First-principles data

As measured, undoped SnS2 (phase not stated) has a band gap of 2.18 eV (bulk). hybrid DFT (HSE06) predicts that a Ge dopant on a Sn site in cubic SnS₂ [Fd3̄m, cubic] (1 in 16) has a calculated widest gap in the density of states around E_F of 2.015 eV and a calculated HOMO-LUMO energy gap ΔE_HL of 2.015 eV. hybrid DFT (HSE06) predicts that a Bi dopant on a Zn site (site 4 of 4) in trigonal ordered Mg₀.₅Zn₀.₅S₀.₈₇₅Se₀.₁₂₅ [P3m1, trigonal] (1 in 12) has a calculated widest gap in the density of states around E_F of 1.506 eV, a calculated HOMO-LUMO energy gap ΔE_HL of 1.256 eV, a total spin moment per cell of 1 Bohr magnetons and a max. atomic spin moment m_s of 0.329 Bohr magnetons. hybrid DFT (HSE06) predicts that antiperovskite K₃OBr has a calculated widest gap in the density of states around E_F of 2.120 eV and a calculated HOMO-LUMO energy gap ΔE_HL of 2.120 eV. HSE06+D3(BJ) predicts that Hf3Pt2Se10 [C2/m] has a calculated widest gap in the density of states around E_F of 0.703 eV and a calculated HOMO-LUMO energy gap ΔE_HL of 0.703 eV. When undoped Cs3Sb2Cl9 (P-3m1) is measured, the optical gap is 2.96 eV (powder, absorption edge). SCAN gives a Cd dopant on a Sb site in trigonal Cs₃Sb₂Cl₉ [P3̄m1, trigonal] (25% Cd) (remark: doubtful) a calculated widest gap in the density of states around E_F of 2.732 eV. DFT (r2SCAN) predicts that tetragonal Hg₂SiS₄ [I4̄, tetragonal] has a calculated widest gap in the density of states around E_F of 1.678 eV and a calculated HOMO-LUMO energy gap ΔE_HL of 1.678 eV. GLLB-SC gives a Mg dopant on a Be site (site 2 of 2) in monoclinic BeP₂ [C2/c, monoclinic] (1 in 8) a calculated widest gap in the density of states around E_F of 1.327 eV and a calculated HOMO-LUMO energy gap ΔE_HL of 1.327 eV. Measurements on undoped Sb2Te3 (R-3m) find a band gap of 0.28 eV. HSE06+D3 gives an Y dopant on a Sb site in rhombohedral Sb₂Te₃ (1 in 14) a calculated widest gap in the density of states around E_F of 0.881 eV and a calculated HOMO-LUMO energy gap ΔE_HL of 0.881 eV. DFT (r2SCAN) predicts that Cl substituting for S (next to 4 Cd) in Cd4HgS2Se3 [P1] (1 in 6) has a calculated widest gap in the density of states around E_F of 0.696 eV and a calculated HOMO-LUMO energy gap ΔE_HL of 0.000 eV. hybrid DFT (HSE06) predicts that the neutral Hf vacancy in rhombohedral Sr₄HfO₆ [R3̄c, rhombohedral] (44-atom cell) has a calculated widest gap in the density of states around E_F of 3.718 eV, a calculated HOMO-LUMO energy gap ΔE_HL of 0.463 eV, a total spin moment per cell of 4 Bohr magnetons and a max. atomic spin moment m_s of 0.615 Bohr magnetons. B3LYP gives γ-Ge3N4 [Fd-3m] a calculated widest gap in the density of states around E_F of 3.883 eV and a calculated HOMO-LUMO energy gap ΔE_HL of 3.883 eV. As measured, CdZn3O4 (alloy, P63mc) has a band gap of 2.46 eV (film, near-band-edge luminescence). HSEsol gives CdZn3O4 [Pmn21] a calculated widest gap in the density of states around E_F of 1.935 eV and a calculated HOMO-LUMO energy gap ΔE_HL of 1.935 eV. rVV10 predicts that a neutral S vacancy (site 4 of 4) in SnGe4S4Se [Cm] (30-atom cell) has a calculated widest gap in the density of states around E_F of 0.274 eV and a calculated HOMO-LUMO energy gap ΔE_HL of 0.274 eV. r2SCAN+D3(BJ) gives the neutral Se vacancy in monoclinic CdHg₂S₂Se [C2, monoclinic] (24-atom cell) a calculated widest gap in the density of states around E_F of 1.621 eV and a calculated HOMO-LUMO energy gap ΔE_HL of 1.621 eV. DFT-PBEsol predicts that a neutral interstitial H atom in monoclinic Pb₇Se₃Te₄ [Cm, monoclinic] (42-atom cell) has a calculated widest gap in the density of states around E_F of 0.413 eV and a calculated HOMO-LUMO energy gap ΔE_HL of 0.000 eV. hybrid DFT (HSE06) predicts that Sr2CoTaO6 [Fm-3m] has a calculated widest gap in the density of states around E_F of 3.971 eV. hybrid DFT (HSE06) predicts that a Zn dopant on a Na site (site 2 of 2) in orthorhombic ordered Na₀.₇₅Li₀.₂₅I [Cmmm, orthorhombic] (1 in 12) has a calculated widest gap in the density of states around E_F of 2.192 eV, a calculated HOMO-LUMO energy gap ΔE_HL of 0.866 eV, a total spin moment per cell of 1 Bohr magnetons and a max. atomic spin moment m_s of 0.528 Bohr magnetons. PBEsol+SOC gives a Zr dopant on an Ac site in rhombohedral AcIrH₆ [R3̄m, rhombohedral] (1 in 4) a calculated widest gap in the density of states around E_F of 1.261 eV and a calculated HOMO-LUMO energy gap ΔE_HL of 0.000 eV. DFT-PBEsol gives the neutral Cl vacancy in cubic Fr₂AgInCl₆ [Fm3̄m, cubic] (40-atom cell) a calculated widest gap in the density of states around E_F of 0.408 eV and a calculated HOMO-LUMO energy gap ΔE_HL of 0.000 eV. When undoped Sr2InSbO6 (P21/c) is measured, the band gap is 4.2 eV (powder, diffuse reflectance). DSH gives the neutral Sr vacancy in monoclinic Sr₂InSbO₆ [C2/m, monoclinic] (30-atom cell) (remark: doubtful: the run may have ended in a false, metastable or unconverged electronic or spin state) a calculated widest gap in the density of states around E_F of 1.687 eV, a calculated HOMO-LUMO energy gap ΔE_HL of 0.000 eV and a max. atomic spin moment m_s of 0.832 Bohr magnetons. DD-RSH-CAM+SOC predicts that a neutral O vacancy (next to 1 Pb, 1 Ti and 1 Zr) in Pb2ZrTiO6 [Cm] (40-atom cell) has a calculated widest gap in the density of states around E_F of 2.067 eV and a calculated HOMO-LUMO energy gap ΔE_HL of 2.067 eV. In the lab, undoped MgGeP2 (sphalerite, F-43m) shows a band gap of 2.0 eV. hybrid DFT (HSE06) predicts that Ag substituting for Ge in MgGeP2 [I-42d] (12.5% Ag) (remark: doubtful: the run may have ended in a false, metastable or unconverged electronic or spin state) has a calculated widest gap in the density of states around E_F of 1.593 eV, a calculated HOMO-LUMO energy gap ΔE_HL of 0.000 eV, a total spin moment per cell of 0.999 Bohr magnetons and a max. atomic spin moment m_s of 0.109 Bohr magnetons. DFT-PBEsol gives a neutral O vacancy (site 8 of 8) in LuAlNb2O8 [P1] (36-atom cell) (remark: doubtful: it relaxed to a cell whose proportions differ from the given one's by over 8%) a calculated widest gap in the density of states around E_F of 2.225 eV and a calculated HOMO-LUMO energy gap ΔE_HL of 0.942 eV. HISS predicts that triclinic RbAg₃Te₂ [P1̄, triclinic] has a calculated widest gap in the density of states around E_F of 1.319 eV and a calculated HOMO-LUMO energy gap ΔE_HL of 1.319 eV.